DFT results

hexagonal AuGa (P6_3/mmc), (11-20)-oriented surface, film 7.7 angstroms in thickness by PBEsol → workfunction 4.4 eV
orthorhombic ZrWSi (Pnma), (100)-oriented surface, film 10.4 angstroms in thickness by MGGAC → workfunction 3.2 eV
tetragonal Zr2Si (dizirconium silicide) (I4/mmm), (100)-oriented surface, film 7.7 angstroms in thickness by PBEsol → workfunction 3.6 eV
orthorhombic Ti2Pd3 (Cmcm), (100)-oriented surface, film 14.1 angstroms in thickness by PBEsol → workfunction 4.9 eV
orthorhombic SrZn (Pnma), (001)-oriented surface, film 12.4 angstroms in thickness by optB88-vdW → workfunction 2.8 eV
Co3Pt4Cu (P4/mmm), (110) surface, 9.5 Å film by HISS (remark: doubtful: the cells may be in different spin or electronic states, so their differences needn't come from the stated change) → workfunction 4.8 eV
IrSn4, (100) film, t ≈ 13 Å, outermost Sn atoms replaced with Ga by r²SCAN → workfunction 4.2 eV
hexagonal Y3NiAl3Ge2 (P-62m), (10-10)-oriented surface, film 6.0 angstroms in thickness by r²SCAN → workfunction 3.3 eV
rhombohedral TaSe2 (tantalum diselenide) (R-3m), sheet, 2-layer by HSEsol → workfunction 4.8 eV; vs experiment: TaSe2 (P63/mmc): work function 5.5 eV (film, 4 layers, in-situ ultraviolet photoemission)
orthorhombic Zr2Ti3N5 (Immm), (010)-oriented surface, film 6.6 angstroms in thickness by r2SCAN+SOC → workfunction 2.5 eV
Sr4Mg3Ag, (110) film, film thickness ~11 Å, plane indexed on the ordered lattice, Ca replacing the outermost Sr atoms by PBEsol → workfunction 2.9 eV
HfZrGe2 (Pmc21), (010) surface, 10.7 Å film by HSE06 → workfunction 3.8 eV
monoclinic Pd4Cu3In2 (C2/m), (100)-oriented surface, film 8.0 angstroms in thickness by PBEsol → workfunction 4.5 eV
monoclinic AlCu (P2_1/m), (010)-oriented surface, film 10.0 angstroms in thickness by vdW-DF-C09 → workfunction 4.6 eV
trigonal La3ZnIn2 (P-3m1), (11-20)-oriented surface, film 8.1 angstroms in thickness by PBEsol → workfunction 3.3 eV
tetragonal MgRh4Ge6 (I-42m), (001)-oriented surface, film 13.6 angstroms in thickness by PBEsol → workfunction 5.0 eV
hexagonal IrZn2Ge (P6_3/mmc), (0001)-oriented surface, film 8.2 angstroms in thickness by HSE06 → workfunction 3.9 eV
LaZn2In, (001) film, film thickness ~8 Å, plane indexed on the ordered lattice, Al replacing the outermost In atoms by r²SCAN → workfunction 3.2 eV
tetragonal TaIr2 (I4_1/amd), (101)-oriented surface, film 7.7 angstroms in thickness by r2SCAN+SOC → workfunction 4.6 eV
Ti2Mn3Si (P63/mmc), (10-10) surface, 4.1 Å film by PBEsol+SOC → workfunction 4.1 eV
Ta2MoCo (P4/mmm), (110) surface, 6.7 Å film by PBEsol → workfunction 4.7 eV
tetragonal BaAl2Si2 (I4/mmm), (101)-oriented surface, film 12.0 angstroms in thickness by r²SCAN → workfunction 4.2 eV
CaScAu4, (110) film, t ≈ 10 Å, outermost Au atoms replaced with Pd by r²SCAN → workfunction 3.3 eV
monoclinic TaV5C4 (C2/m), (100)-oriented surface, film 12.3 angstroms in thickness by r2SCAN+SOC → workfunction 4.4 eV